DFT results

According to r2SCAN+SOC, a neutral Ru-on-Al antisite (next to 10 Al and 1 Ru) in RuNiAl12 [Amm2] (42-atom cell) has a density of states within about 0.4 eV of the Fermi level of 0.343 states/eV per atom.

At the DFT (PBEsol) level, Zn4STe2Se [Pm] shows a hole mass (harmonic mean over directions) of 0.223 m_e, a median energy of the optical transitions of 4.793 eV and an energy of mixing from Zn4STe3 and Zn4SSe3 in the R3m structure of 8.956 meV/atom.

At the DFT (r2SCAN) level, CoCuAu4Sn8 [P-1] shows a volume of 22.1 Å³ per atom.

According to MACE-MPA-0 (machine-learned potential), Ti4TaRu [C2/m] has a formation energy of -0.24 eV per atom.

According to r2SCAN+rVV10, a two-dimensional crystal of MnC2O6 [R-3] (2-layer) (remark: doubtful) has a mean electron effective mass of 4.49 electron masses.

According to hybrid DFT (HSE06), the (10-10) face of La3Rh2PtSn3 [P-62m] (6.5 Å slab) has a calculated band gap of 0.00 eV.

According to HSE12, the (010) surface of Sr2Bi2O2Se3 [C2/m] (8.1 Å film) has a calculated smallest direct gap of 2.598 eV.

According to hybrid DFT (HSE06), CeTeCl [P4/nmm] (remark: doubtful) has a calculated band gap of 1.05 eV.

At the DFT-LDA level, the (10-10) face of CaY2Ag6 [P6/mmm] (14.0 Å slab) shows a density of states within about 0.2 eV of the Fermi level of 0.733 states/eV per atom.

At the rVV10 level, a two-dimensional crystal of ordered GaSe0.5S0.5 [Pm] (2-layer) shows a cleavage energy of 0.32 J/m².

At the HSE12s level, the (100) surface of GaP [P42/mnm] (13.3 Å film) shows an ionization potential of 5.90 eV. When GaP (F-43m) is measured, the ionisation energy is 5.65 eV ((100) face, cleaned and annealed surface, UV photoemission).

According to r2SCAN+D3(BJ), TiSe2 [P63/mmc] has a volume of 21.6 Å³ per atom. Experimentally, TiSe2 (P-3m1) has a volume of 21.60 Å³/atom (diffraction).